Computed values

LAK gives CsCl-type thallium(I) bromide (space group Pm-3m, #221) a G (polycrystalline average) of 8.98 GPa, an isotropic Young's modulus of 24.0 GPa, a Poisson's ratio (polycrystalline average) of 0.336, a C11 of 40.6 GPa, a C12 of 16.2 GPa and a C13 of 16.2 GPa. In the lab, it shows a shear modulus of 8.7 GPa, a Young's modulus of 23 GPa, a Poisson's ratio of 0.33, a C11 of 37.8 GPa (cubic, single crystal, 293 K) and a C12 of 14.8 GPa (cubic, single crystal, 298 K).
rev-vdW-DF2 gives rhombohedral LaAlO3 (space group R-3c) a G (polycrystalline average) of 97.5 GPa, an isotropic Young's modulus of 250 GPa, a Poisson's ratio (polycrystalline average) of 0.281, a C11 of 328 GPa, a C12 of 139 GPa and a C13 of 99.4 GPa. In the lab, it shows a C11 of 337 GPa (Brillouin scattering and ultrasound), a C12 of 151 GPa (Brillouin scattering and ultrasound) and a C13 of 93 GPa (Brillouin scattering and ultrasound).
r2SCAN predicts that CdSiP2 (space group I-42d) has a G (polycrystalline average) of 42.9 GPa, an isotropic Young's modulus of 110 GPa, a C11 of 128 GPa, a C12 of 59.0 GPa, a C13 of 67.1 GPa and a C33 of 111 GPa.
optB86b-vdW gives cassiterite (tin dioxide) a G (polycrystalline average) of 86.1 GPa, an isotropic Young's modulus of 224 GPa, a Poisson's ratio (polycrystalline average) of 0.299, a C11 of 223 GPa, a C12 of 159 GPa and a C13 of 137 GPa. When it is measured, the shear modulus is 101.7 GPa, the Young's modulus is 263 GPa (298 K), the Poisson's ratio is 0.291 (polycrystal, 293 K), the C11 is 261.7 GPa (single crystal), the C12 is 177 GPa (single crystal, ultrasonic pulse superposition) and the C13 is 155.5 GPa (single crystal).